Simulation summary

Calculations on a Pd atom occupying an Y lattice site in VYO4 (#141) (1 in every 8 substituted) with mTASK yield a net spin magnetic moment per cell of 1 μ_B and a highest spin moment of any atom of 0.641 μ_B.
Calculations on Al4Sb3P (#215) with SOGGA11 yield a compression modulus of 62 GPa.
Calculations on a Cd atom occupying a Ta lattice site in monoclinic TaLaO4 (1 in every 4 substituted) with HSE (remark: doubtful: the cell isn't fully relaxed) yield an energy of substitution of 12.8 eV.
Calculations on Ga2SbAs (Cm) with r2SCAN+D4 yield a mixing energy relative to GaAs and GaSb in the P63mc structure of 35.43 meV per atom.
Calculations on a neutral C vacancy defect in Ti4SiC2Sb (#187) (vs. pure elements, 32 atoms/cell) with HSE (remark: doubtful: it includes the strain energy of another functional's geometry) yield an E_form of 3.1 eV.
With DFT-LDA, we obtain for a P atom occupying a S lattice site (site 5 of 7) in Zn3Cd5S7Se (#156) (1 in every 21 substituted) (remark: doubtful: it includes the strain energy of another functional's geometry) an energy of substitution of 2.4 eV.
With r2SCAN+SOC, we obtain for the (10-10) facet of In2PdLa3Mg3 (#189) (thickness t = 13.2 Å) a work function of 3.0 eV.
Calculations on ZnPdTi4 (#123) with r²SCAN yield a mean atomic volume of 16 A^3/atom.
With r²SCAN, we obtain for a neutral B interstitial in Pd3Sb2S2 (#199) (supercell of 28 atoms) (remark: doubtful: the cells may differ in a second way, such as a distortion that only some of them made, so their differences needn't come from the stated change) a density of states within about 0.4 eV of the Fermi energy of 0.331 states/eV per atom.
Calculations on GaIn2Mg3Ca3 (#189) with GGA-PBEsol yield a mean atomic volume of 26 A^3/atom.
With GGA-PBEsol, we obtain for Ga2Zn2Hf (#63) a mean atomic volume of 16 A^3/atom.
Calculations on the (100) surface of Ca2Ir2Ga (Immm) (4.0 Å film) with TM yield a work function of 3.4 eV.
Calculations on W3TaS5Se3 (#156) with HSE06+D3(BJ) yield a density of states within about 0.4 eV of the Fermi energy of 0.153 states/eV per atom.
Calculations on a Ga atom occupying a Nb lattice site (4-fold site) in Nb3Si2 (#127) (1 in every 18 substituted) with r²SCAN yield an energy of substitution of 1.2 eV.
With PET-OMat-S (machine-learned potential), we obtain for AlHf2B6 (#191) an elastic stiffness constant C44 of 155.5 GPa, a VRH Poisson's ratio of 0.174, a speed of sound (longitudinal, polycrystalline) of 7.145 km/s, a vt (polycrystal) of 4.488 km/s and an elastic Debye temperature θD of 693.6 K.
With HSE12s, we obtain for the (010) facet of RbHS (#11) (thickness t = 5.0 Å) an ionization potential of 5.5 eV.
Calculations on a (0001) film of V4Mo (about 9 Å thick ({111} on the underlying cubic axes), with Nb for the outermost V) with HSEsol yield a density of states within about 0.2 eV of the Fermi energy of 1.093 states/eV per atom.
Calculations on neutral Si on the Sn site in SnGe2Si7 (#44) (supercell of 50 atoms) with HSE yield a theoretical widest gap in the density of states around EF of 0.801 eV and a theoretical gap between the highest occupied and lowest unoccupied levels of 0.801 eV.
Calculations on NaK2BP2 (#12) with MACE-MPA-0 (machine-learned potential) yield a mean atomic volume of 27 A^3/atom. When it is measured, the volume is 27.16 Å³/atom (diffraction).
Calculations on the (001) surface of Ca3TaN3 (Cmcm) (7.6 Å film) with PET-MAD-S 1.6 (machine-learned potential) yield an E_surf of 0.9 J/m2.
Calculations on Al5P4Sb (#8) with PET-OMat-S (machine-learned potential) yield a minimum optical phonon frequency ω_min at the Γ point (imaginary modes negative) of 72.48 1/cm.
With HISS, we obtain for NiPd4Fe4 (#139) a theoretical electronic band gap of 0.0 eV.
With HSE, we obtain for the (11-20) facet of PdBaGe2 (#166) (thickness t = 8.6 Å) (remark: doubtful: it includes the strain energy of another functional's geometry) an E_surf of 0.7 J/m2.
Calculations on NiNbTi (#46) with r²SCAN yield a lattice parameter along the a axis of 4.857 Å, a unit-cell parameter b of 6.094 Å, a c-axis length of 6.101 Å, a density of 7.336 g/cm^3, an average nearest-neighbor distance of 2.537 Å and a separation of the closest pair of atoms of 2.429 Å.
Calculations on a 2D form of B2NAs (#5) (N = 2 layers) with DFT-LDA yield a CBM depth below vacuum of 4.1 eV.
Calculations on Sn4Cu3CaO12 (#204) with r²SCAN yield a lattice parameter along the a axis of 7.664 Å.
With HSE, we obtain for Ce substituting for Y (site 1 of 2) in cubic Y2O3 (Ia-3) (1 in 16) (remark: doubtful: it includes the strain energy of another functional's geometry) an energy of substitution of -0.1 eV.
Calculations on Mg2Cu3P (P63/mmc) with PET-OMat-S (machine-learned potential) yield a VRH shear modulus G of 44.45 GPa, a Young's modulus (Voigt–Reuss–Hill average) of 115.4 GPa, an elastic stiffness constant C11 of 153.3 GPa, an elastic stiffness constant C12 of 69.76 GPa, an elastic stiffness constant C13 of 56.54 GPa and an elastic stiffness constant C33 of 184.8 GPa.
With PBEsol+DMFT, we obtain for the (110) facet of Co2HfSc (#123) (thickness t = 8.8 Å) a max. long-lived d moment (PM state) of 0.259 μ_B, a largest instantaneous d-shell magnetic moment of 1.454 μ_B and a QP mass enhancement of 1.399.
Calculations on NiTiGe2 (#129) with GGA-PBEsol yield a lattice parameter along the a axis of 3.678 Å, a c-axis length of 8.388 Å, a density of 7.372 g/cm^3, an average nearest-neighbor distance of 2.505 Å and a separation of the closest pair of atoms of 2.370 Å.
Calculations on a neutral H interstitial in H2HgNCl (Pmma) (40-atom cell) with r2SCAN+D3(BJ) yield a net spin magnetic moment per cell of 1 μ_B and a highest spin moment of any atom of 0.296 μ_B.
With GGA-PBEsol, we obtain for the (11-20) facet of Au2TlKTe2 (#164) (thickness t = 4.7 Å) a CBM depth below vacuum of 3.6 eV.